First-principles data

Q: What does PBEsol give for Cr2WMoN4 in Pmm2 (-1.5% biaxial strain in the (001) plane)?
A: The lattice constant a is 2.755 Å, the lattice constant b is 5.340 Å, the lattice constant c is 4.819 Å, the density is 10.30 g/cm³, the mean distance to the nearest neighbour is 2.068 Å and the shortest distance from N to its first shell of neighbours is 2.058 Å.

Q: What does PBEsol give for tetragonal Ba₂O₆SnZr in #123?
A: The lowest optical phonon at the zone centre (negative if imaginary) is 83.46 cm⁻¹, the mean electronic relative permittivity is 4.768, the long-wavelength refractive index (mean over directions) is 2.184 and the birefringence (extraordinary less ordinary index) is 0.005.

Task: estimate the PBEsol result for orthorhombic ordered WGe₀.₅Si₁.₅ in #74 (P = 3 GPa).
Answer: theoretical band gap 0.00 eV

Q: What does PBEsol give for monoclinic ordered Ga₀.₅Al₁.₅O₃ in #8 (+2.4% [100]/[010] shear strain)?
A: The electron effective mass is 0.36 m_e.

Task: estimate the r²SCAN result for tetragonal Ba₂O₆RuTa in #123.
Answer: volume 13.4 Å³/atom

Q: What does r²SCAN give for hexagonal Sb₃Th₅ in #193 (P = 8 GPa)?
A: The theoretical band gap is 0.00 eV.

In experiments on B2Y (P6/mmm), the volume is 12.12 Å³/atom (diffraction).
Q: What does PBE give for AlB2-type B₂Y in #191?
A: The volume is 12.0 Å³/atom.

Q: What does PBEsol give for cubic ordered Mg₀.₇₅Zn₀.₂₅Se in #221?
A: The bulk modulus is 69 GPa.

Q: What does PET-MAD-S 1.6 (machine-learned potential) give for trigonal MgS₂SeZn₂ in #156 (P = 4 GPa)?
A: The volume is 20.5 Å³/atom.

Q: What does PBE+D3 give for rorisite (CaClF)?
A: The theoretical smallest direct gap is 6.130 eV.

Task: estimate the MACE-MPA-0 (machine-learned potential) result for tetragonal Ba₂NbO₆Zr in #123.
Answer: lowest optical phonon at the zone centre (negative if imaginary) 72.60 cm⁻¹

Q: What does PBE give for tetragonal Ca₂Mn₂N in #123?
A: The volume is 19.2 Å³/atom.

Task: estimate the LDA result for monoclinic S₂SnZn in #6.
Answer: shear modulus (Hill average) 20.13 GPa, Young's modulus (Hill average) 49.92 GPa and Poisson's ratio (Hill average) 0.240

Q: What does r²SCAN give for cubic ClV in #225 (remark: not the ground state)?
A: The formation energy is -0.26 eV/atom.

Measurements on CdTe (F-43m) find a shear modulus of 14.2 GPa, a Young's modulus of 37 GPa (zincblende), a C11 of 53.3 GPa (zinc blende), a C12 of 36.5 GPa (zinc blende), a C44 of 20.44 GPa (single crystal, 293 K, ultrasonic) and a Poisson's ratio of 0.41 (zincblende).
Q: What does PET-OMAD-S (machine-learned potential) give for zinc-blende CdTe in F-43m?
A: The shear modulus (Hill average) is 13.65 GPa, the Young's modulus (Hill average) is 36.86 GPa, the elastic constant C11 is 51.75 GPa, the elastic constant C12 is 35.49 GPa, the elastic constant C44 is 19.32 GPa and the Poisson's ratio (Hill average) is 0.350.

Q: What does PBEsol give for ScIrAs in P-62m?
A: The elastic constant C33 is 265.4 GPa, the elastic constant C44 is 69.27 GPa, the Poisson's ratio (Hill average) is 0.304, the longitudinal speed of sound in a polycrystal is 5.165 km/s, the transverse speed of sound in a polycrystal is 2.740 km/s and the elastic Debye temperature is 361.0 K.